First-principles data

| formula | space group | system | method | remark | result | expt. |
|---|---|---|---|---|---|---|
| ZrTa3C4 | P2_1/m | - | MACE-MPA-0 (machine-learned potential) | without LO-TO splitting | highest Γ-point phonon frequency 651 cm⁻¹ | - |
| Pb3S2Se | Immm | (001) surface, 12.7 Å film | PBEsol | - | mean nearest-neighbor separation 2.787 angstrom; slab thickness d between the centres of the outermost atoms 10.66 angstrom; minimum interatomic distance 2.756 angstrom | - |
| Pt4Se5Te3 | P3m1 | neutral Te_Pt defect (site 1 of 4), supercell of 36 atoms | PBE | doubtful: the average over energy may be far from the value at the Fermi level itself, and can even change the other way | density of states within about 0.4 eV of the Fermi energy 0.339 states/eV per atom | - |
| CrTiN2 | R-3m | W substituting for Ti, 1 in 7 | WC | - | density of states within about 0.4 eV of the Fermi energy 0.423 states/eV per atom; spin polarization P close to the Fermi level -9.98 %; net spin magnetisation per cell 13.94 Bohr magnetons; maximum local spin moment 2.312 Bohr magnetons | - |
| BaSr4Ta2Nb2O15 | P3m1 | - | vdW-DF | doubtful: it includes the strain energy of another functional's geometry | Ba5Ta2Nb2O15–Sr5Ta2Nb2O15 mixing energy (P-3m1 endmembers as reference) -2.253 meV per atom | - |
| bcc Fe | Im-3m | (001) surface, 7.0 Å thick layer | PBEsol | - | surface energy σ 2.99 J/m2 | Fe (bcc, Im-3m): mean surface energy 2.1 J/m² |
| Pt2GeSi | P2_1/m | (010) surface, 3.7 Å thick layer | PBEsol | - | density of states within about 0.2 eV of the Fermi energy 0.628 states/eV per atom | - |
| RbYS2 | R-3m | (11-20) surface, 8.2 Å thick layer | HSE06@PBE | - | calculated bandgap 3.61 eV | RbYS2 (R-3m): optical gap 4.04 eV (at room temperature, from photoluminescence excitation spectra, on an Eu-doped single crystal) |
| Li2ZnGe | F-43m | (110) surface, 8.6 Å thick layer | LDA | doubtful | WF 3.23 eV | - |
| Li3SrGaTe4 | P-43m | neutral Ga-on-Te antisite, 36-atom cell | HSE06+D3(BJ) | - | calculated HOMO-LUMO gap 0.000 eV; maximum local spin moment 0.072 Bohr magnetons | - |
| HfVO4 | P2_1 | (001) surface, 9.9 Å thick layer | PBEsol | - | surface energy σ 2.45 J/m2 | - |
| Si3C | P3m1 | P substituting for C, 25% P | PBE | - | lattice constant a 3.569 angstrom; unit cell dimension c 5.884 angstrom; average of the 4 shortest interatomic distances from the doping site 2.388 angstrom; ΔV/V (per-atom volumes) 9.315 % | - |
| MoSi2-type AlAu2 | - | - | PBE | doubtful: it includes the strain energy of another functional's geometry | ΔE_f -0.32 eV per atom | AlAu2 (γ): formation enthalpy -104.7 kJ/mol |
| Ru3Ir | Imm2 | (100) surface, 5.4 Å thick layer | PBE | - | WF 4.67 eV | - |
| SrCu2Sb2 | P4/nmm | (110) surface, 6.8 Å film | r²SCAN | - | surface energy σ 0.64 J/m2 | - |
| CaAlSi | - | (11-20)-oriented film, ≈10-Å-thick layer, indices in the ordered crystal's lattice basis | PBEsol | - | density of states within about 0.2 eV of the Fermi energy 0.472 states/eV per atom | - |